First-principles data

We ran WC on LaYO3 [P3m1] and found that its volume is 14.7 Å³/atom.

When WReS2Se2 [P-3m1] is calculated with PBE+D3(BJ), the volume is 18.3 Å³/atom.

We ran MACE-MPA-0 (machine-learned potential) on Li2TaSbN4 [C2/m] and found that its volume is 11.3 Å³/atom.

We ran PET-OMat-S (machine-learned potential) on akimotoite (MgSiO3) (at 2.5 GPa) and found that its volume is 9.0 Å³/atom. In the lab, MgSiO3 (R-3) at ambient pressure shows a volume of 8.75 Å³/atom (diffraction).

We ran PBEsol on ordered NiGe0.5Si0.5 [Pmc21] and found that its volume is 12.5 Å³/atom.

When Ba3ZrTi2O9 [Pmm2] is calculated with rigid-ion Morse (force field) (remark: doubtful), the volume is 13.5 Å³/atom.

When Cs2TlBiBr6 [P4/mmm] (P4/mmm order with 33% unlike pairs) is calculated with PBE, the volume is 43.7 Å³/atom.

When CoPtCu6 [P-6m2] is calculated with PET-OMat-S (machine-learned potential), the volume is 12.3 Å³/atom.

We ran r²SCAN+D3(BJ) on Ga4TeSe3 [P2/m] (+1.5% biaxial strain in the (001) plane) and found that its volume is 26.6 Å³/atom.

When Ba2TiMnO6 [P4/mmm] is calculated with RPBE (remark: not the ground state), the volume is 13.1 Å³/atom.

We ran PET-OMat-S (machine-learned potential) on Cu6Zn [R-3m] and found that its volume is 12.1 Å³/atom.

We ran r²SCAN on MgCd2ZnS4 [Pmmm] and found that its volume is 18.8 Å³/atom.